First-principles data

| compound | space group | case | functional | remark | electron affinity [eV] | experiment |
|---|---|---|---|---|---|---|
| ordered W0.5Mo0.5Se2 | Pmmn | freestanding sheet, 1-layer-thick film | DFT-LDA | - | 3.95 | - |
| (11-20) As2 Ga3 P1 surface | P3m1 | slab thickness = 5.9 Å | DFT-LDA | - | 5.01 | - |
| Ga4TeSeS2 | - | sheet | GGA-PBEsol | doubtful | 4.04 | - |
| VMo2ReS8 | - | sheet | rev-vdW-DF2 | - | 4.54 | - |
| Ga2 In4 S1 Se5 | - | Ga(In)[0] defect (site 2 of 4) in a sheet, 36-site supercell | GGA-PBE | doubtful | 4.21 | - |
| (11-20) ordered Sc0.5Ga0.5N surface | R-3m | slab thickness = 9.3 Å | DFT-LDA | - | 3.17 | - |
| Si | C2/m | (110) surface, 13.9 Å film, hydrogen-capped | GGA-PBEsol | - | 3.68 | - |
| (010) ordered AlP0.75As0.25 surface | Cm | slab thickness = 9.8 Å | rSCAN | - | 4.71 | - |
| Li4C2PN3 | Amm2 | (110) surface, 6.0 Å film | GGA-PBEsol | - | 1.71 | - |
| C2 Cu1 N2 S2 | P-1 | freestanding sheet, 2L | PBE+D3(BJ) | not the ground state | 5.80 | - |
| Mo1 S5 Se1 W2 | Cm | freestanding sheet, 1-layer-thick film | DFT-LDA | doubtful | 4.26 | - |
| phosphorus | - | freestanding sheet | DFT-LDA | - | 4.62 | - |
| 4H-tin diselenide | P6_3mc | freestanding sheet, 3L | HSE06@PBE | doubtful | 5.22 | SnSe2 (P-3m1): electron affinity 5.18 eV (n-type) |
| GaSe | P-6m2 | sheet, 3 layers | HSE06@PBE | - | 3.75 | GaSe (phase not stated): electron affinity 3.35 eV |
| (10-10) hexagonal gallium nitride surface | - | slab thickness = 11.2 Å | HSE06@PBE | - | 3.90 | electron affinity 4.06 eV ((10-10) face, scanning tunnelling spectroscopy in vacuum) |
| (11-20) Al1 As1 B1 Bi1 surface | R3m | slab thickness = 3.9 Å | DFT-LDA | - | 4.01 | - |